Computed values

crystal	symmetry	functional	volume [Å³ per atom]	lab value
Ti3O	Fddd	PBEsol	13	Ti3O (P-31c): volume 13.72 Å³/atom (diffraction)
tetragonal LiScO₂ (lithium scandium oxide)	I4₁/amd, no. 141	PBE	10	-
monoclinic BaCu₂Ge₂	C2/m, no. 12	r²SCAN	22	-
OsO2(OH)2	P21/c	r²SCAN	10	-
triclinic CoMn₂TaO₆	P1, no. 1	r²SCAN	11	-
orthorhombic Yb₂In	Pnma, no. 62	r²SCAN	29	-
monoclinic RbNa₃Pt₂C₄	C2, no. 5	r2SCAN+rVV10	21	-
orthorhombic Ba₄Fe₄O₉	Fmmm, no. 69	r2SCAN+U	15	-
MnV2O4	I41/amd	r2SCAN+U+rVV10	11	MnV2O4 (Fd-3m): volume 11.04 Å³/atom (diffraction)
hexagonal K₄Sr₂SnAs₄	P6₃cm, no. 185	r2SCAN+rVV10	33	-
cubic CdClF	P2₁3, no. 198	r²SCAN	18	-
cubic Rb₃AsSe₄	I4̄3m, no. 217	r2SCAN+rVV10	34	-
LiBa3Pd	P63/mmc	r2SCAN+rVV10	46	-
V2Pt3	Cmcm	r2SCAN+D4	14	-
orthorhombic VRuAs	Pnma, no. 62	PBE	15	-
trigonal KNaSO₄	P3̄m1, no. 164	HSE06	14	KNaSO4 (P3m1): volume 13.96 Å³/atom (diffraction)
orthorhombic Sr₂SiSe₄	Ama2, no. 40	HSEsol	28	-
tetragonal K₂MgH₄	I4/mmm, no. 139	HSE06	16	volume 15.82 Å³/atom (diffraction)
hexagonal LiSrAs	P6̄m2, no. 187	r²SCAN	24	LiSrAs (Pnma): volume 23.13 Å³/atom (295 K, diffraction)
tetragonal Cs₂MgF₄	I4/mmm, no. 139	r2SCAN0	18	-
monoclinic HfZrI₄	P2/m, no. 10	PBE	35	-
monoclinic MgPtO₂(OH)₂	Pm, no. 6	HSE06+D3	8	-
Ti2InN	P63/mmc	r²SCAN	14	-
FeSbO4	P2/c	r2SCAN+U	12	-
trigonal PaO₂F	P3m1, no. 156	r2SCAN+rVV10	14	-
triclinic MoO(OH)₃	P1, no. 1	r2SCAN+U+rVV10	9	-
tetragonal La₅Sn₃	I4/mcm, no. 140	PBE	33	-
rhombohedral NaY(CO₃)₂ (sodium yttrium double carbonate)	R3̄, no. 148	r²SCAN	12	-
orthorhombic NaIn₄Br₅	Cmcm, no. 63	r2SCAN+rVV10	31	-
cubic TmPd₄In₃	Im3̄m, no. 229	PBE	19	-
monoclinic Rb₂BaVI₆	P2₁/c, no. 14	PBE	45	-
Cs2PdSb2	Cmcm	r²SCAN	40	-